DFT results

Q: What does r²SCAN give for a V_Rb× center in Br₄I₂NbRb₂ (I4/mmm, No. 139) (36-atom cell, chemical potentials of the pure elements) (remark: doubtful: a missing or small moment may come from starting with too little spin, or none)?
A: The energy of formation is 2.91 eV.

Q: What does r²SCAN+D3(BJ) give for β-arsenic telluride (R3̄m, No. 166)?
A: The a-axis lattice constant is 4.043 Å.
Measurements on it find a = 4.047, c = 29.492 Å (300 K, powder diffraction).

Q: What does r²SCAN+rVV10 give for a Vac_Ba× center in Ba₂O₉V₅ (P4/mmm, No. 123) (32-atom cell, chemical potentials of the pure elements)?
A: The energy of formation is 6.05 eV.

Q: What does SOGGA give for the (101̄0) Ca₂Cu₃Zn surface (P6₃/mmc, No. 194) (13.8 Å thick film) (remark: doubtful: it includes the strain energy of another functional's geometry)?
A: The surface energy γ is 0.83 J/m².